Computed values

Formula, Space group, Case, Functional, Remark, Result, experimental value
B33 HfNi, Cmcm, "(001) surface, 6.0 Å film", SevenNet-l3i5 (machine-learned potential), -, surface energy 1.5 J/m^2, -
Ga2BAs3, P3m1, -, HSE, -, theoretical bandgap energy 0.8 eV, -
V₂WTa₃C₆, "P6̄, hexagonal", -, GGA-PBE, -, DOS within ~0.4 eV of E_F 0.488 states/eV per atom, -
WMo3, R-3m, "(0001) surface, 4.6 Å film", r²SCAN, -, DOS within ~0.2 eV of E_F 0.630 states/eV per atom, -
vacancy-ordered double perovskite Rb2TeCl6, Fm-3m, "(111) surface, 12.2 Å film", DFT-LDA, doubtful: it includes the strain energy of another functional's geometry, surface energy 0.1 J/m^2, -
tin triphosphide, "R3̄m, rhombohedral", "neutral P vacancy defect, 32-atom cell", GGA-PBE, -, average nearest-neighbor outward relaxation at the defect site 0.091 angstrom; displacement d_max of the most displaced host atom 0.774 angstrom, -
ordered Mg₀.₅Zn₀.₅O, "P3m1, trigonal", "(112̄0) surface plane, 4.9 Å film", HSE06@PBE, -, theoretical E_g^dir 3.868 eV, "Mg0.5Zn0.5O (alloy, P63mc): band gap = 4.5 eV (film)"
barium disulfide, "Cmmm, orthorhombic", -, HSE06@PBE, -, theoretical bandgap energy 2.2 eV, "BaS2 (C2/c): band gap = 2.72 eV (nanostructure, diffuse reflectance)"
ordered K₀.₅Na₀.₅Pt₂Se₁.₅S₁.₅, "Cm, monoclinic", -, MACE-MPA-0 (machine-learned potential), -, V/N 24 Å³/atom, -
ordered Ge₀.₅Si₀.₅O₂, "P2₁, monoclinic", "(001) surface plane, 14.3 Å film", GGA-PBE, -, IP 8.1 eV, -
Hf₂CrN₃, "P3̄m1, trigonal", "(101̄0) surface plane, 11.0 Å film", RPBE, -, E_vac − E_F 3.2 eV, -
lithium chloride, "R3̄m, rhombohedral", "Zn replacing Li, under +1% of biaxial strain in the (111) plane, 1 in 16", MACE-MPA-0 (machine-learned potential), -, ΔE_sub 2.6 eV, -
Sc₅InN₆, "C2/m, monoclinic", -, GGA-PBEsol, without LO-TO splitting, highest-frequency Γ mode without LO–TO splitting 621 cm^-1, -
Cu₂CoO₃, "Pmmn, orthorhombic", "(100) surface plane, 7.6 Å film", GGA-PBE, not the ground state, average nearest-neighbour interatomic distance 1.861 angstrom; vertical distance between the film's topmost and bottommost nuclei 5.899 angstrom; smallest interatomic separation 1.794 angstrom, -
Al₂NP, "R3m, rhombohedral", "Si replacing Al (4-fold site), 12.5% Si", GGA-PBEsol, -, theoretical energy gap between occupied and unoccupied states 0.000 eV, -
MoPt2-type VNi₂, -, "(010) surface plane, 8.8 Å film", GGA-PBEsol, -, E_vac − E_F 4.6 eV, -
ordered HfSn₀.₅Si₀.₂₅Ge₀.₂₅O₄, "P4̄m2, tetragonal", -, r²SCAN, -, conduction-band effective mass 0.51 m₀, -
ordered Ta₀.₅Nb₀.₅N, "P6̄m2, hexagonal", "W replacing Nb (site 1 of 2), 1 in 12", MACE-MPA-0 (machine-learned potential), -, ΔE_sub 1.9 eV, -
PbBrI, "R3m, rhombohedral", "2D sheet, 1 layer", rev-vdW-DF2, doubtful, E_vac − E_CBM 4.3 eV, -
α-cesium chloride, -, -, PBE+D4, -, theoretical E_g^dir 5.206 eV, band gap = 8.1 eV
1T-titanium diselenide, -, "2D sheet, 4 layers", r²SCAN+D3(BJ), -, DOS within ~0.2 eV of E_F 0.225 states/eV per atom, -
Zr₂TaC₃, "P3̄m1, trigonal", -, PET-OMat-S (machine-learned potential), -, V/N 12 Å³/atom, -
chalcopyrite magnesium silicon phosphide, -, -, PBE0@PBE, -, theoretical bandgap energy 2.6 eV, "band gap = 2.03 eV (chalcopyrite, 298 K, pseudodirect, E perpendicular to c, photoconductivity)"
Al₃B₅N₈, "Cm, monoclinic", "neutral N vacancy defect (site 7 of 8), 32-atom cell", HSE03, "doubtful: the moment doesn't fit the electron count, so bands are partly filled on this k-mesh", theoretical maximum gap around the Fermi energy 1.430 eV; theoretical energy gap between occupied and unoccupied states 0.000 eV; total spin moment m_s of the cell 0.551 μ_B; largest atomic spin magnetic moment 0.079 μ_B, -
Cd₁₀Hg₂SeSTe₁₀, "P1, triclinic", -, rSCAN, -, theoretical bandgap energy 0.7 eV, -
CoFe, Imma, -, EAM (force field), -, V/N 11 Å³/atom, CoFe (Pm-3m): volume = 11.66 Å³/atom (diffraction)
In4Ga2Se5S, Cm, "sheet, 1 layer", PBE+D3(BJ), -, cleavage energy E_cl 0.3 J/m^2, -
VWSi₄, "Cmmm, orthorhombic", "(010) surface plane, 7.8 Å film", optB88-vdW, -, theoretical bandgap energy 0.0 eV, -
ZrSnGe₂O₈, "C222, orthorhombic", -, rigid-ion Morse (force field), -, isotropic shear modulus μ (Hill approximation) 81.40 GPa; E_Hill 216.0 GPa; max. Γ phonon freq. (computed cell) 974.0 cm^-1; ΔH_mix relative to SnGeO₄ (I4̄m2) and ZrGeO₄ (I4̄m2) -1.401 meV/atom; ν (Hill average) 0.327; aggregate compressional wave velocity V_P 7.532 km/s, -
rock-salt strontium selenide, -, "neutral Sr vacancy defect, 32-atom cell", GGA-PBE, "doubtful: the moment doesn't fit the electron count, so bands are partly filled on this k-mesh", total spin moment m_s of the cell 1.733 μ_B; largest atomic spin magnetic moment 0.154 μ_B, -
TiSiC₂, "R3m, rhombohedral", "(112̄0) surface plane, 6.3 Å film", GGA-PBEsol, -, E_vac − E_CBM 3.5 eV, -
Co, Fm-3m, -, DFT-LDA, -, "DOS within ~0.4 eV of E_F 1.297 states/eV per atom; spin polarization around the Fermi energy -39.75 %; largest atomic spin magnetic moment 1.565 μ_B; Drude ħω_p (rms average over x, y and z) 7.455 eV; orientationally averaged ρλ figure of merit 4.388 10⁻¹⁶ Ω m²", "Co (P63/mmc): plasma energy = 3.97 eV (Drude fit by eye to infrared optical constants), product of resistivity and mean free path = 12.2 10⁻¹⁶ Ω m² (film, by Fuchs' model, Fuchs-Sondheimer fit of resistivity against thickness); Co (cubic close-packed (fcc), nanocrystalline, Fm-3m): ordered moment = 1.8 μB (film, 21.6 nm, for Co, 300 K, SQUID magnetometry)"